MgCd2O3 [Cmc21, #36]; HSEsol; formation energy: -1.62 eV per atom
hafnium dioxide (HfO2) [Pbcn, #60]; r2SCAN+rVV10; formation energy: -3.83 eV per atom [measured: HfO2 (phase not stated): formation enthalpy -1118 kJ/mol (298 K)]
Ti3GaO [Cmcm, #63]; r²SCAN; formation energy: -1.46 eV per atom
chalcopyrite AgAlSe2 [I-42d]; HSEsol; formation energy: -0.75 eV per atom
Hf4CuSi3 [Pmm2, #25]; r²SCAN; formation energy: -0.72 eV per atom
K2Cd3GeP4 [Cm, #8]; HSE06; formation energy: -0.28 eV per atom
In2SbTe [P4/mmm, #123]; r²SCAN; formation energy: -0.25 eV per atom
dibarium silicide (Ba2Si) [Pnma, #62]; HSE06; formation energy: -0.38 eV per atom [measured: formation enthalpy -107 kJ/mol (powder, Knudsen effusion vapour pressures)]
Ti2Sn3O10 [Cmm2, #35]; r²SCAN; formation energy: -2.42 eV per atom
Ca3MgTe4 [Cmmm, #65]; r2SCAN+rVV10; formation energy: -1.67 eV per atom
Ag2(NO3)Cl [Pnma, #62]; r2SCAN+rVV10; formation energy: -0.44 eV per atom
Ta3Zn [Fm-3m]; r²SCAN; formation energy: 0.14 eV per atom
CuGaSnS4 [I-4, #82]; r²SCAN; formation energy: -0.59 eV per atom
NaMnCl4 [P2/c, #13]; r2SCAN+rVV10; formation energy: -1.64 eV per atom
SnAs [Pm-3m]; r²SCAN; formation energy: 0.32 eV per atom
SrFeSbO5 [C2/c, #15]; r2SCAN+U; formation energy: -2.18 eV per atom
hexagonal close-packed magnesium metal; r²SCAN; formation energy: 0.00 eV per atom
TlCuTiS3 [Cmcm, #63]; r2SCAN+rVV10; formation energy: -1.00 eV per atom
Ag2HgGeTe3Se [Cm]; HSE06; formation energy: -0.21 eV per atom
MgZnTi2O6 [R3, #146]; HSE06; formation energy: -2.81 eV per atom
ScGeTe4 [Cmc21, #36]; r2SCAN+rVV10; formation energy: -0.57 eV per atom
Ag8Au3 [C2/m, #12]; r²SCAN; formation energy: -0.06 eV per atom
Li2NiO2 [P-3m1, #164]; r2SCAN+U; formation energy: -1.71 eV per atom
Hf4ZrN4 [I4/m, #87]; r²SCAN; formation energy: -1.72 eV per atom